Formula	Space group	System	experiment	Functional	Remark	Theoretical band gap [eV]
Ge3Si3N8	Pm	-	-	HSE06@PBE	-	4.66
InLiTl2Cl6	P-3m1	P = 6 GPa	-	PBE0	-	4.90
HfZrCN	Cm	-	-	r2SCAN	-	0.00
WMo	R3	-	-	LAK	-	0.00
perovskite barium stannate	-	-	band gap = 3.15 eV (powder, diffuse reflectance)	PBEsol	-	0.20
wurtzite CdSe	P63mc	-	band gap = 1.8 eV (hexagonal)	HSE06	-	1.61
Ge2Ga2Te5	P-3m1	+1.5% biaxial strain in the (0001) plane	-	rev-vdW-DF2	-	0.00
Sn2Pb2SSe3	Pm	at 2 GPa	-	PBE0@PBE	-	1.47
TiBiSc2O6	R3	-	-	HSEsol	-	0.87
hexagonal graphite (carbon)	-	+3% isotropic strain within the (0001) plane	unstrained C (graphite, P63/mmc): band gap = 0.0 eV (0 K)	rVV10	-	0.00
Zn2SSe	P3m1	+3% biaxial strain in the (0001) plane	-	HSE06	-	2.35
Zr2HfS5Se	P3m1	[1-100], [11-20] shear strain component = +4.5%	-	PBE	doubtful: the gap is so narrow that the bands may be crossed or inverted	0.10